DFT results

orthorhombic SrCuO₂ (010) | r²SCAN+U+rVV10 | ionization potential (IP): 3.44 eV
Ba₃(AsO₄)₂ (barium arsenate) (R-3m, No. 166) | a search for surface states (r²SCAN) | calculated intrusion of filled surface bands into the bulk gap: 0.00 eV
KGaO₂ (potassium metagallate) (I-42d, No. 122), (110) surface, against: CdTe | band alignment in G0W0 (on r²SCAN's bands) | E_vac − E_VBM at the G0W0 level: 7.47 eV | E_vac − E_CBM (G_0W_0): 1.74 eV | G0W0 conduction band offset relative to CdTe for the most stable surface: 2.75 eV | G0W0 valence band offset (hole barrier) from CdTe at the most stable surface: 1.18 eV | minimum carrier injection barrier from CdTe in G0W0: 1.18 eV
Y3VO6 (R-3) | r²SCAN+U | volume per atom: 13.6 Å3/atom
MgSiN₂ (magnesium silicon nitride) (R-3m, No. 166) | DFT-r2SCAN | total magnetic moment per atom: 0.00 μB/atom
Pd2PBr (P-4m2) | DFT-HSE06 | theoretical density: 6.67 g/cm^3 | energy above the convex hull of competing phases: 163 meV/atom
SrSnS2 (R-3m) | DFT-r2SCAN | ΔE_f: -1.39 eV per atom
ZnBe₃Se₄ (I-42m, No. 121) | DFT-r2SCAN | ΔE_f: -0.90 eV per atom
Cd₃TeSe₂ (Fdd2, No. 43) | HSE06 with spin-orbit coupling where it matters, averaged at 300 K, over all directions | average effective mass of holes with the HSE06 hybrid functional: 0.66 m_e
LiAl₂SbTe₂ (001) (I-4m2, No. 119), against: TiO2 | r²SCAN+rVV10 | E_vac − E_VBM (semilocal DFT): 3.96 eV | electron affinity (semilocal DFT): 2.33 eV
Nb₁₀O₂₃ (001) (P-1, No. 2) | DFT-r2SCAN | surface energy σ: 0.57 J m-2
Ni₃RuPt₂ (C2/m, No. 12) | DFT-r2SCAN | largest site-resolved magnetic moment: 1.02 μB | magnetic polarization J: 0.64 T | absolute DOS spin polarization at E_F: 55 % | energy advantage of parallel spin alignment over the best alternative arrangement: 34 meV per magnetic atom
Zr₄GaSi₃ (11-1) (Cm, No. 8) | DFT-r2SCAN | surface energy σ: 2.00 J m-2
SrZnPbAs₂ (R-3m, No. 166) | rev-vdW-DF2 | volume per atom: 26.4 Å3/atom
MgMn₂P₂ (P-3m1, No. 164) | DFT-HSE06 | calculated smallest direct band-gap energy E_g,dir: 1.74 eV
Ba₃Ca₃Au₂Si (10-10) (P-62m, No. 189) | DFT-r2SCAN | work function Φ: 2.51 eV
Zn2TiO4 (R-3) | r²SCAN+rVV10 | volume per atom: 13.7 Å3/atom [experiment: Zn2TiO4 (P4322): volume 10.81 Å³/atom (diffraction)]
LiSbO3 (R3c), (11-20) surface, against: InP | band alignment (HSE06, as a correction to r²SCAN+rVV10) (remark: about 1.4 eV more on a face of like energy) | E_CBM − E_CBM(InP) for the most stable facet in HSE06: -1.49 eV | lower of the HSE06 electron and hole injection barriers from InP: -1.49 eV
Gd₂NH₃ (Pn-3m, No. 224) | DFT-r2SCAN | compression modulus: 100 GPa
GdAg₄Cu₄In₃Ga₄TeSe₁₅ (P1, No. 1) | DFT-HSE06 | calculated band-gap energy: 1.04 eV
Zr₂Ge₂SiTe (Cmcm, No. 63) | r²SCAN+rVV10 | theoretical density: 6.65 g/cm^3 | energy above the convex hull of competing phases: 2 meV/atom | crystal binding energy relative to isolated atoms: 5.36 eV per atom | DOS at the Fermi level: 0.24 per eV per atom
Y₃Ta₉O₂₆F (P2₁/m, No. 11) | r²SCANh | volume per atom: 12.4 Å3/atom
BeNiAl₃BO₈ (010) (Pmc2₁, No. 26) | r²SCAN+U | surface energy σ: 2.10 J m-2
CuAlSi2TeSe5 (P2) | r²SCAN+rVV10 | total magnetic moment per atom: 0.00 μB/atom
A-neodymium(III) oxide | r²SCAN0 (remark: 4f levels left out) | calculated band-gap energy: 6.30 eV [experiment: band gap 4.4 eV]
Ni₈Be₈H (P4/mmm, No. 123) | DFT-r2SCAN | volume per atom: 8.4 Å3/atom
Hf2Ti5Al13 (P4/mmm) | DFT-r2SCAN (remark: the magnetic order is undecided) | total magnetic moment per atom: 0.05 μB/atom
LiMnSe₂ (114) (I-42d, No. 122) | DFT-r2SCAN | surface energy σ: 0.40 J m-2
CuScSi₂O₆ (C2/c, No. 15) | DFT-HSE06 | calculated smallest direct band-gap energy E_g,dir: 3.72 eV | theoretical density: 3.81 g/cm^3 | energy above the convex hull of competing phases: 67 meV/atom
Sr₆Ti₄IrNbV₁₂O₄₈ (P-1, No. 2), gap: HSE06 | the Bethe-Salpeter equation (on r²SCAN's bands) | S_1 exciton binding energy (BSE): 0.669 eV | ΔE_ST: 113.4 meV
Sr₆SnO₈ (Fm-3m, No. 225), ion: Cu, by: interstitial, directions: 1 | HSE06 (on a learned potential's structures, which DFT didn't relax again where its forces were small, with any size correction from that potential's own relaxations, and in HSE06's lattice) (remark: here with no correction for the supercell's size) | HSE06 diffusion barrier for interstitial copper along the most favourable path: 2.46 eV
Sr₃Ca₂As₃ (11-20) (P6₃/mcm, No. 193) | DFT-r2SCAN | surface energy σ: 0.70 J m-2